KAsTe$_{2}$ (#160); PBEsol+D3(BJ); theoretical smallest direct gap 1.240 eV
Be$_{4}$SeO$_{7}$ (#216), in the unit cell of Be$_{4}$TeO$_{7}$; r²SCAN+D3(BJ); theoretical smallest direct gap 0.299 eV
Ag$_{2}$S (#63); Hartree-Fock; theoretical smallest direct gap 8.280 eV [observed: Ag2S (P21/c): band gap = 0.92 eV]
CaIn$_{2}$O$_{4}$ (#63), +1% (100) biaxial strain; r²SCANh; theoretical smallest direct gap 3.207 eV; energy relative to the unstrained cell 2.634 meV/atom; mean in-plane stress, positive in tension 3.329 GPa [observed: unstrained CaIn2O4 (orthorhombic, Pnma): band gap = 3.88 eV (powder, diffuse reflectance)]
Ga$_{3}$BP$_{3}$Sb (#38); HSEsol+SOC; theoretical smallest direct gap 1.368 eV
Ca$_{2}$CdO$_{3}$ (#71); AM05; theoretical smallest direct gap 2.590 eV
SrGa$_{4}$O$_{7}$ (#15), uniaxially strained by +0.8% along [001]; N12-SX; theoretical smallest direct gap 4.628 eV
AlAsS$_{4}$ (#82); HSE06; theoretical smallest direct gap 3.031 eV
ScInS$_{3}$ (#11); DD-RSH-CAM; theoretical smallest direct gap 3.476 eV
YSc$_{2}$InN$_{4}$ (#47); HSE06; theoretical smallest direct gap 1.811 eV
SiSn (#187), external pressure of 0.5 GPa; SCAN0 (remark: doubtful: the cell may not be fully relaxed); theoretical smallest direct gap 1.510 eV
HgZn$_{3}$S$_{3}$Te (#156); r²SCAN0; theoretical smallest direct gap 1.634 eV
TiSnPtS$_{6}$ (#156); SG4; theoretical smallest direct gap 0.459 eV
Li2Ga2S3Se (C2), +2.25% shear strain between [001] and [010]; DD-r²SCANH; theoretical smallest direct gap 4.655 eV
Sc3BiSeTe5 (Cm); LDA; theoretical smallest direct gap 0.697 eV
BeZn3SeTeS2 (Pmm2); HSE06; theoretical smallest direct gap 2.078 eV
YScGe$_{2}$O$_{7}$ (#5), -0.8% (001) biaxial strain; mBEEF; theoretical smallest direct gap 5.020 eV
AgHS (#39); HSE06+D3(BJ) (remark: doubtful: it relaxed to a cell whose proportions differ from the given one's by over 8%); theoretical smallest direct gap 3.624 eV
Mg$_{2}$GeSiN$_{4}$ (#82); evGW0@r²SCAN; theoretical smallest direct gap 5.066 eV
Be$_{5}$STe$_{4}$ (#160); HSE06; theoretical smallest direct gap 2.717 eV
Cu$_{3}$TaS$_{3}$Te (#160), [0001]–[1$\bar{1}$00] shear strain: +2.25%; evGW0@PBEsol (remark: doubtful: the step to a band edge, which was taken from another method's bands, may not hold here); theoretical smallest direct gap 3.103 eV
BaYCuSe$_{3}$ (#63); PBEsol; theoretical smallest direct gap 1.131 eV
TeS$_{2}$ (#5), [001]–[010] shear strain: +6.75%; HSE06+D3; theoretical smallest direct gap 2.704 eV; energy relative to the unstrained cell 6.210 meV/atom; shear stress 0.983 GPa
GeSi$_{3}$C$_{4}$ (#115), uniaxially strained by +3% along [001], zero transverse strain; HSE06; theoretical smallest direct gap 2.454 eV
InB2AlN4 (I-4); evGW@r²SCAN; theoretical smallest direct gap 4.549 eV
CsCu$_{3}$SSe (#156); PBEsol; theoretical smallest direct gap 1.478 eV
AgTlSe (#62), -2.4% (010) biaxial strain; DD-r²SCANH; theoretical smallest direct gap 1.229 eV
Ca$_{3}$MgO$_{4}$ (#65); DD-RSH-CAM; theoretical smallest direct gap 7.360 eV
LiHfIrGe (#216), in the unit cell of LiHfIrSi; LDA; theoretical smallest direct gap 2.046 eV
Cs$_{3}$KAuI$_{2}$Cl (#6); HSE06; theoretical smallest direct gap 4.075 eV
SrLa$_{2}$PbO$_{6}$ (#148); HSE06; theoretical smallest direct gap 4.447 eV
half-Heusler ScAuSn (#216), uniaxially strained by -2% along [001]; HSE06; theoretical smallest direct gap 1.655 eV